Pd4Ag2AlGa (space group Pmmm), 2 + 2 superlattice
functional: HSE06
density of states within about 0.4 eV of the Fermi level: 0.253 states/eV per atom

CoMn5 (space group Cmmm)
functional: PBEsol
remark: doubtful
density of states within about 0.4 eV of the Fermi level: 1.063 states/eV per atom
largest spin moment on one atom: 1.763 μB

Ta6AlGa (space group Amm2), 1 + 1 superlattice
functional: PET-OMAD-S (machine-learned potential)
volume: 17.0 Å³ per atom

delafossite ScAgO2 (space group R-3m)
functional: PBEsol
formation energy: -2.32 eV per atom

Ni3Co3Ir2 (space group Pmm2), (1,1) superlattice
functional: HSE06
density of states within about 0.4 eV of the Fermi level: 0.356 states/eV per atom
spin polarisation near the Fermi level: -7.28 %
largest spin moment on one atom: 2.252 μB

Pt2Pd2V (space group P4/m), (1,1) superlattice
functional: MS-B86bl
remark: doubtful: it includes the strain energy of another functional's geometry
formation energy: -0.35 eV per atom

MgCo2In (space group P4/mmm)
functional: r²SCAN
lattice constant a: 4.261 Å
lattice constant c: 3.078 Å
density: 7.635 g/cm³
mean distance to the nearest neighbour: 2.628 Å
mean distance from Co to its 8 nearest neighbours: 2.628 Å

Cd4Ir (space group Ccce)
functional: PET-OMat-S (machine-learned potential)
volume: 24.5 Å³ per atom

epsilon-SnCu3 (space group Pmmn)
functional: r²SCAN
lattice constant a: 4.281 Å
lattice constant b: 5.476 Å
lattice constant c: 4.789 Å
density: 9.152 g/cm³
mean distance to the nearest neighbour: 2.609 Å
mean distance from Cu to its 12 nearest neighbours: 2.703 Å
experiment: a = 4.32, b = 5.49, c = 4.74 Å (diffraction, on the paper's own axes), density = 8.9 g/cm³ (orthorhombic Cu3Ti type)

cubic inverse perovskite Sr3SiO
functional: N12
formation energy: -1.17 eV per atom

GaAlCr5Mo (space group Pmm2), (1,1) superlattice
functional: MACE-MPA-0 (machine-learned potential)
volume: 12.8 Å³ per atom

ordered Sc2Zr0.5Ti0.5O (space group P-3m1), (2,2) superlattice
functional: LDA
remark: doubtful: it includes the strain energy of another functional's geometry
formation energy: -1.70 eV per atom